DFT results

We ran r2SCAN+U on Sr2CoNpO6 in P21/c and found that its Js is 0.34 T.
When VNi5Rh6 in Immm is calculated with DFT-r2SCAN, the Js is 0.55 T and the Fermi-level spin polarization is -44 %.
When Rb3GdI4Br2 in C2 is calculated with r2SCAN+rVV10, the Js is 0.17 T.
When Nb3Co5B2 in P4/mbm is calculated with DFT-r2SCAN, the Js is 0.60 T and the Fermi-level spin polarization is 78 %.
When Fe14CoGa in Cmmm is calculated with DFT-r2SCAN, the Js is 2.38 T and the Fermi-level spin polarization is -35 %.
We ran r2SCAN+U on MgMnUO6 in P42nm and found that its Js is 0.34 T.
When KCu6Cl12 in R-3 is calculated with r2SCAN+U+rVV10, the Js is 0.14 T and the Fermi-level spin polarization is -100 %.
When CsMn(HSO4)(SO4)·2H2O in P1 is calculated with r2SCAN+U, the Js is 0.25 T.
We ran DFT-r2SCAN on Ce2NiCrS5 in Cmc21 and found that its Js is 0.26 T and its Fermi-level spin polarization is 100 %.
We ran DFT-r2SCAN on CoIr6Pt in C2/m and found that its Js is 0.26 T and its Fermi-level spin polarization is -4 %.
We ran r2SCAN+U on SrMg30NiO32 in P4/mmm and found that its Js is 0.038 T.
When Ti3MnNi2Al3 in P-62m is calculated with DFT-r2SCAN, the Js is 0.063 T and the Fermi-level spin polarization is 49 %.
When Na2MnCr2O6 in C2/m is calculated with r2SCAN+U, the Js is 0.29 T.
We ran r2SCAN+rVV10 on Cr2Te3 in R-3 and found that its Js is 0.56 T and its Fermi-level spin polarization is 77 %. In experiments on CrTe1.5 (alloy, P-31c), the saturation moment per atom is 0.72 μB (5 K, magnetisation isotherm).
When Ca3UPu2N6 in C2/m is calculated with DFT-r2SCAN, the Js is 0.64 T and the Fermi-level spin polarization is 100 %.
When Rb3Ag2PuCl9 in C2/m is calculated with r2SCAN+U, the Js is 0.10 T and the Fermi-level spin polarization is 85 %.
We ran r2SCAN+U on BaYCoMnO5 in Cm and found that its Js is 0.16 T and its Fermi-level spin polarization is 39 %.
We ran DFT-r2SCAN on Ti5ZnAl4 in P4/mmm and found that its Js is 0.14 T and its Fermi-level spin polarization is -1 %.
We ran DFT-r2SCAN on VMn2B4 in Immm and found that its Js is 0.93 T and its Fermi-level spin polarization is -20 %.
We ran DFT-r2SCAN on SrCa2F7 in Cm and found that its Js is 0.087 T.
When Y12Fe6Bi in Im-3 is calculated with DFT-r2SCAN, the Js is 0.21 T and the Fermi-level spin polarization is -16 %.
We ran r2SCAN+U on Y3Al3Cr2O12 in Ia-3d and found that its Js is 0.31 T.
When CrNp2S6 in P21/c is calculated with DFT-r2SCAN, the Js is 0.52 T and the Fermi-level spin polarization is 84 %.
When NbVNi in Imma is calculated with DFT-r2SCAN, the Js is 0.22 T and the Fermi-level spin polarization is -1 %.